Simulation summary

formula  space group  system  functional  remark  result  lab value
MoWB  P3m1, #156  neutral antisite W on the Mo sublattice, 27-atom cell  BLYP  -  density of states within about 0.4 eV of the Fermi level 0.405 states/eV per atom  -
face-centered cubic Rh  -  (110) surface, 8.0 Å film  MEAM (force field)  -  surface energy 2.92 J/m2  -
perovskite MgGeO3  -  -  DFT-r2SCAN  -  lattice constant a 5.131 Å; lattice constant b 7.232 Å; lattice constant c 4.942 Å; density 5.249 g/cm³; mean distance to the nearest neighbour 1.920 Å; shortest distance between two atoms 1.882 Å  MgGeO3 (ilmenite, R-3): density = 4.97 g/cm³
Al3PAs2  Imm2, #44  neutral antisite As on the P sublattice, 30-atom cell  HSE06@PBE  -  computed widest gap near the Fermi level 2.122 eV; computed gap between filled and empty levels 2.122 eV  -
WTeMo2O12  P4  -  DFT-PBEsol  -  volume 13.2 Å³/atom  -
ordered Si0.5Ge0.5  P3m1, #156  Sb dopant on a Ge site (site 5 of 6), 1 in 18  DFT-PBEsol  -  lattice constant a 3.950 Å; lattice constant c 19.30 Å; mean distance from the doped site to its 4 nearest neighbours 2.598 Å; change in volume per atom 1.337 %  -
Ti2FeS4  C2/m, #12  (001) surface, 15.2 Å film  AM05  doubtful  density of states within about 0.2 eV of the Fermi level 0.491 states/eV per atom  -
ordered Sr0.5Ca0.5Br2  R-3m, #166  (11-20) surface, 7.8 Å film  HSE06@PBE  -  computed smallest direct gap 4.555 eV  -
Si2P2O  Cmc21, #36  (010) surface, 12.7 Å film  DFT (LDA)  doubtful: it includes the strain energy of another functional's geometry  surface energy 0.93 J/m2  -
ordered Zr0.5Ti0.5Si2  Amm2, #38  (010) surface, 7.2 Å film  DFT-PBEsol  -  mean distance to the nearest neighbour 2.488 Å; distance between the film's outermost nuclei 5.932 Å; shortest distance between two atoms 2.374 Å  -
ordered In0.75Ga0.25Te0.25Se0.75  P3m1, #156  I dopant on a Se site (site 1 of 3), 1 in 12  PBE+D3(BJ)  doubtful  net spin moment of the cell 0.089 μB; largest spin moment on one atom 0.006 μB  -
Cd2SnO4  Pbam  -  DFT-PBEsol  -  lattice constant a 5.589 Å; lattice constant b 9.953 Å; lattice constant c 3.207 Å  a = 5.546, b = 9.888, c = 3.193 Å (diffraction, on the paper's own axes)
ordered Cd0.5Hg0.5Te  -  (11-20)-oriented film, about 7 Å thick ({110} on the underlying cubic axes), with Se for the outermost Te  DFT-PBEsol  -  electron affinity 4.73 eV  -
BaSrHf2O6  I-42m  (100) surface, 5.9 Å film  DFT-PBE  -  ionization energy 4.89 eV  -
SbBr3  C2/m, #12  free-standing 2D crystal, 2 layers  vdW-DF  -  ionization energy 7.09 eV  -
TiSe  -  (100)-oriented film, about 10 Å thick  DFT-PBE  -  work function 4.67 eV  -
ScInO3  R-3  (0001) surface, 19.1 Å film  HSEsol  -  electron affinity 2.79 eV  -
PtIr  C2/m, #12  (100) surface, 4.5 Å film  MACE-MPA-0 (machine-learned potential)  doubtful  surface energy 1.93 J/m2  -
C  -  free-standing 2D crystal  DFT-r2SCAN  -  work function 4.30 eV  -
L12 Cu3Pd  Pm-3m, #221  -  DFT-PBE  doubtful: it includes the strain energy of another functional's geometry  formation energy -0.07 eV/atom  -
Zn2SiO4 phase II  -  neutral Zn-site vacancy, 28-atom cell, from the pure elements  DFT-PBE  -  formation energy 6.14 eV  -
PtVSi  -  (110)-oriented film, about 8 Å thick (on the ordered crystal's own axes)  DFT-PBEsol  -  net magnetic moment 0.31 μB/atom  -
ordered Sn0.5Ge0.5Si4Pb  Cm, #8  -  DFT-PBE  -  formation energy 0.26 eV/atom  -
CuSrO2  Cmcm, #63  (001) surface, 4.0 Å film  DFT-PBE  -  mean distance to the nearest neighbour 1.995 Å; distance between the film's outermost nuclei 2.377 Å; shortest distance between two atoms 1.830 Å  -